{"compound": "Ga2O3 in the amorphous state", "system": "Ga atom (bonded to 5 O; 2.81 Å from the defect) at an O vacancy holding two H (charge +2; as one H on metal and a hydroxyl; the missing O was bonded to 3 Ga; nearest metals Ga at 1.8 Å, Ga at 1.9 Å, Ga at 2.4 Å, Ga at 3.1 Å and Ga at 3.5 Å)", "method": "LAK on r2SCAN geometries", "remark": "such values missed their lab check; a learned potential made the glass", "quadrupole coupling C_Q of ⁷¹Ga [MHz]": 16.4}
{"compound": "Si(111):H (1 H per top Si)", "system": "etch step (*Si)GeHCl2 → *SiH + GeCl2(g) (GeCl2 leaving), 1.15 nm² surface cell", "method": "RPBE//r2SCAN+rVV10", "remark": "r2SCAN+rVV10 missed its lab check on barriers", "activation barrier [eV]": 1.44, "reverse barrier (from the adsorbed products) [eV]": 1.29}
{"compound": "α-cristobalite SiO2(101) surface with 4.9 single silanol groups per nm²", "system": "band of the O-H stretch of OH bonded to Hf and Si (one mode per cell) at the reacting site after the step O-H* + Hf(NEtMe)4 → O-Hf(NEtMe)3* + HNEtMe, cell area 1.6 nm²", "method": "rev-vdW-DF2", "remark": "not checked against measurements; the product may have lower forms", "infrared intensity (per cell, field normal to the surface) [km/mol]": 5.9}
{"compound": "HfO2 (polar orthorhombic, No. 29) doped with Y and Ta on 12.5% and 12.5% of the cation sites respectively", "system": "zero pressure, single Hf24Y4Ta4O64 SQS realization, uniform (no nucleation or domain walls) switching via Pbcm with through-plane O displacement past the cations", "method": "r2SCAN+rVV10", "remark": "this method missed its lab check; real films switch at far lower fields", "intrinsic coercive field from the path's steepest slope (forward) [MV/cm]": 17.1, "intrinsic coercive field from the path's steepest slope (backward) [MV/cm]": 17.7}
{"compound": "gaseous GeH2(OH2)", "system": "name: aquadihydridogermanium", "method": "ωB97M-V//ωB97X-D3(BJ)", "change in the cation's energy on relaxing from the neutral's geometry [eV]": -0.77}
{"compound": "clean Mo(110) vs. a-Si3N4 bearing 4.3 NH2/nm² and 4.3 NH/nm²", "system": "initial uptake of MoO2Cl2 after the inhibitor 2,2,6,6-tetramethyl-3,5-heptanedione (enol) (100 Pa; a full layer wherever it stays), p_precursor = 10 Pa", "method": "transition-state theory on optB88-vdW//r2SCAN+rVV10 (no better than guessing on published processes)", "remark": "r2SCAN+rVV10 missed its lab check on sticking probabilities; first steps on ideal surfaces, not a film's selectivity; one patch of a glass that a learned potential made; the slab has a lower form; this approach missed its lab check on selectivity; uptake on Mo(110) may be too high", "log10 of the uptake rate on Mo(110) over that on Si3N4 (250 °C)": 17.0, "log10 of the uptake rate on Mo(110) over that on Si3N4 (400 °C)": 14.1, "log10 of the uptake rate on Mo(110) over that on Si3N4 (550 °C)": 12.3}
{"compound": "wurtzite beryllium oxide", "space_group": "No. 186", "system": "In_Be, charge state -1, free-carrier scattering neglected, defect concentration 1 × 10²⁰ cm⁻³, directionally averaged", "method": "HSE06 (partly with r2SCAN force constants) + T-matrix and Boltzmann transport", "remark": "the same calculation in r2SCAN missed its lab check on dopants that give free carriers; from a small supercell, whose images affect the defect strongly", "lattice thermal conductivity at 300 K (with only the defect's mass change) [W/(m K)]": 192}
{"compound": "indium zinc oxide (amorphous, 1 In per 3 Zn)", "system": "O atom (bonded to 1 In and 2 Zn at 1.87 to 2.03 Å), quenched sample no. 3, free of defects", "method": "LAK on r2SCAN geometries", "remark": "such values missed their lab check; a learned potential made the glass", "quadrupole coupling C_Q of ¹⁷O [MHz]": 3.20}
{"compound": "surface-hydroxylated m-HfO2(-111) (2.3 OH_t and 2.3 OH_br per nm²)", "system": "surface Hf atom (bonded to 6 O, and to O of the adsorbate; 1.8 Å below the adsorbate-free surface's top heavy atom) beside intact adsorbed BuOH, areal coverage of 0.76 per square nanometer", "method": "HSE06 ΔSCF on r2SCAN+rVV10 geometries", "remark": "its lab check passed, but had no case like this; its calibration, in a metal, may not carry over; less sure for a transition metal in a compound", "core-level Hf 4f7/2 binding energy (from the vacuum level of the adsorbate-free surface, calibrated to one measured line) [eV]": 21.47}
{"compound": "Ru(EtCp)2 adsorbed on β-Si3N4(0001) with 6.0 NH2 and 6.0 NH per nm²", "system": "adsorbed as the whole molecule, 0.67 per square nanometre", "method": "rev-vdW-DF2//r2SCAN+rVV10", "remark": "not checked against measurements", "adsorption energy (negative if bound) [eV]": -0.68}
{"compound": "first transition state for cleavage of the Si–N bond in the SiCN cluster model Si(NH2)3-NHCH3 by OH⁻ in aqueous solution", "system": "3 further explicit waters, etchant at 1 mol/L, associative path; at this point: Si-O forms", "method": "ωB97M-V/SMD//B3LYP-D4", "Si-N Wiberg bond order (bond to the leaving group)": 0.69, "intrinsic atomic orbital charge on the central Si [e]": 1.70, "intrinsic atomic orbital charge on the leaving N [e]": -0.84, "Si-O Wiberg bond order (forming bond)": 0.17}
{"compound": "gas-phase dissociative electron attachment e⁻ + C6F12O → i-C3F7 + CF3CF2CO⁻", "system": "parent molecule: perfluoro(2-methyl-3-pentanone)", "method": "ωB97M-V//ωB97X-D3(BJ)", "remark": "not checked against measurements", "thermochemical threshold energy at 0 K [eV]": 1.48}
{"compound": "cubic nickel monoaluminide", "space_group": "No. 221", "system": "(430) slab, miscut from (110), not reconstructed, energetically preferred edge in PBEsol at the middle of the chemical potential range, most undercoordinated atom aluminum with 8 neighbors, 0.5 Al atoms per period above the bulk-plus-terrace count", "method": "r2SCAN+rVV10 on rescaled PBEsol geometries", "remark": "not checked against measurements", "work function [eV]": 4.65, "expt.": "NiAl (CsCl structure (B2), Pm-3m): work function = 4.81 eV ((110) face, photoemission low-energy cutoff)"}
{"compound": "amorphous In-Ga-Zn oxide (In:Ga:Zn = 3:1:2)", "system": "In atom (bonded to 5 O; 3.45 Å from the defect) at interstitial H (charge -1; as H on metal; nearest metals In at 1.7 Å, Ga at 2.9 Å, In at 3.0 Å, In at 3.4 Å and In at 3.4 Å)", "method": "HSE06 on r2SCAN geometries", "remark": "such values missed their lab check, which had only other elements; a learned potential made the glass; usually not the lowest form at this charge", "quadrupole coupling C_Q of ¹¹⁵In [MHz]": -147}
{"compound": "wurtzite AlN with Si on 6.25% of the cation sites and compensating vacancies on 2.08% of the cation sites", "system": "(0001) film at 0% biaxial strain, one quasi-random Al44Si3N48 cell", "method": "DFT (r2SCAN)", "remark": "not checked against measurements", "static permittivity perpendicular to c (at fixed strain)": 7.94, "static permittivity along c (at fixed strain)": 9.33}
{"compound": "Ge(100)-(2×1), with one H on each dimer atom", "system": "reaction Ge-H* + SiMe3(NMe2) → Ge-SiMe3* + HNMe2 (SiMe3(NMe2) = (dimethylamino)trimethylsilane), 1.28 nm² cell", "method": "HSE06-D3(BJ)//r2SCAN+rVV10", "remark": "r2SCAN+rVV10 missed its lab check on barriers", "activation barrier (from the adsorbed state) [eV]": 0.79, "transition-state energy (relative to the separated reactants) [eV]": 0.19}